| Crystal | Space group | Case | Method | Result | lab value |
|---|---|---|---|---|---|
| SnGe3TeSe3 | Pm, monoclinic | - | rVV10 | lattice parameter a 4.578 Å; b-axis lattice constant 4.096 Å; c-axis lattice parameter 11.58 Å; mass per unit volume 5.361 g/cm³; mean distance to the closest neighbouring atom 2.666 Å; mean separation ⟨d⟩ between germanium and its 3 closest neighbors 2.706 Å | - |
| La3ScIn2 | P-3m1 | - | DFT (PBE) | lattice parameter a 5.553 Å; c-axis lattice parameter 6.946 Å; mass per unit volume 6.188 g/cm³; mean distance to the closest neighbouring atom 3.297 Å; shortest nearest-neighbor distance 3.210 Å | - |
| RuIr | R-3m | - | DFT (PBE) | lattice parameter a 2.709 Å; c-axis lattice parameter 13.35 Å | - |
| Zr2CN | R-3m, rhombohedral | C-site B, 14.3% B | DFT (PBE) | lattice parameter a 3.301 Å; c-axis lattice parameter 16.18 Å; mean dopant–neighbour distance over the 6 closest atoms 2.352 Å; relative change in mean atomic volume 0.808 % | - |
| silver subfluoride | P-3m1, trigonal | F-site B, 1 in 9 | DFT-LDA | lattice parameter a 2.908 Å; c-axis lattice parameter 5.623 Å; mean dopant–neighbour distance over the 6 closest atoms 2.288 Å; relative change in mean atomic volume 0.242 % | - |
| Ga3P2As | Cm, monoclinic | As-site Se (site 2 of 2), 1 in 6 | DFT (r2SCAN) | lattice parameter a 12.93 Å; b-axis lattice constant 3.909 Å; c-axis lattice parameter 11.09 Å; mean dopant–neighbour distance over the 4 closest atoms 2.542 Å; relative change in mean atomic volume 0.472 % | - |
| Bi3SbSe3Te3 | P1, triclinic | Bi-site Ti (site 1 of 3), 1 in 9 | r²SCAN+D3(BJ) | lattice parameter a 4.216 Å; b-axis lattice constant 7.291 Å; c-axis lattice parameter 10.38 Å; mean dopant–neighbour distance over the 6 closest atoms 2.784 Å; relative change in mean atomic volume -1.802 % | - |
| ZnCdSSe | P3m1, trigonal | - | DFT (PBEsol) | lattice parameter a 4.048 Å; c-axis lattice parameter 6.647 Å | - |
| L12 Ni3Mn | - | - | DFT (PBEsol) | lattice parameter a 3.505 Å; mass per unit volume 8.909 g/cm³; mean distance to the closest neighbouring atom 2.478 Å; shortest nearest-neighbor distance 2.478 Å | a = 3.593 Å (diffraction) |
| AgScGe | P-62m, hexagonal | Ge-site As (next to 3 Ag and 6 Sc), 1 in 9 | DFT (PBEsol) | lattice parameter a 6.808 Å; c-axis lattice parameter 4.002 Å; mean dopant–neighbour distance over the 9 closest atoms 2.788 Å; relative change in mean atomic volume -0.015 % | - |
| PtSnS2Se2 | Pm, monoclinic | Se-site P (next to 1 Pt and 2 Sn), 1 in 8 | r²SCAN+D3(BJ) | lattice parameter a 5.412 Å; b-axis lattice constant 3.710 Å; c-axis lattice parameter 6.402 Å; mean dopant–neighbour distance over the 3 closest atoms 2.499 Å; relative change in mean atomic volume -3.572 % | - |
| In2Ga3AlN6 | P3m1 | Se substituting for N (site 3 of 6), 1 in 24 | DFT (PBEsol) | lattice parameter a 3.315 Å; c-axis lattice parameter 16.38 Å; mean dopant–neighbour distance over the 4 closest atoms 2.422 Å; relative change in mean atomic volume 3.658 % | - |